DFT results

| formula | space group | case | measured | theory | remark | result |
|---|---|---|---|---|---|---|
| IrSn₂ | Fm-3m, cubic | - | - | LAK | - | mean density of states in a window of roughly ±0.4 eV centred on EF 0.391 states/eV per atom |
| GeSi₂N₄ | P2₁/m, monoclinic | - | - | PBE | - | mean bond length at the Ge site for 4-fold coordination 1.844 Å |
| GaAl2PAs2 | Imm2 | neutral As vacancy, 30-atom cell, from the pure elements | - | PBE+D3 | doubtful: it includes the strain energy of another functional's geometry | energy of formation 3.96 eV |
| ZrSnSe₄ | P2/m, monoclinic | isolated sheet, 1-layer | - | PBE+D3(BJ) | - | cleavage energy Ecl 0.39 J m-2 |
| orthorhombic MnAl₆ | - | - | - | PBEsol | - | mean density of states in a window of roughly ±0.4 eV centred on EF 0.335 states/eV per atom |
| I-copper tungsten sulfide | - | - | - | PBE | - | computed lowest direct band-gap energy E_dir 1.719 eV |
| Ti₂Ga | P6₃/mmc, hexagonal | (10-10) face, d_slab = 15.5 Å | - | PBEsol | - | surface energy 2.34 J m-2 |
| barium monosilicide | Cmcm, orthorhombic | - | formation enthalpy = -100 kJ/mol, or -0.519 eV per atom (give or take 0.03, by Knudsen effusion) | rSCAN | doubtful: it includes the strain energy of another functional's geometry | heat of formation -0.48 eV per atom |
| CaEu | P-6m2, hexagonal | - | - | MACE-MPA-0 (machine-learned potential) | without LO-TO splitting | top zone-centre optical mode 118 cm^-1 |
| rutile hafnium oxide | - | (110) face, d_slab = 10.4 Å | - | revPBE | - | ionization potential (IP) 6.76 eV |
| yttrium tantalate | I-4m2, tetragonal | (100) face, d_slab = 8.0 Å | - | PBEsol | doubtful: it includes the strain energy of another functional's geometry | surface energy 0.69 J m-2 |
| HfTiS₂Se₂ | - | isolated sheet | - | PBEsol | - | work function 5.54 eV |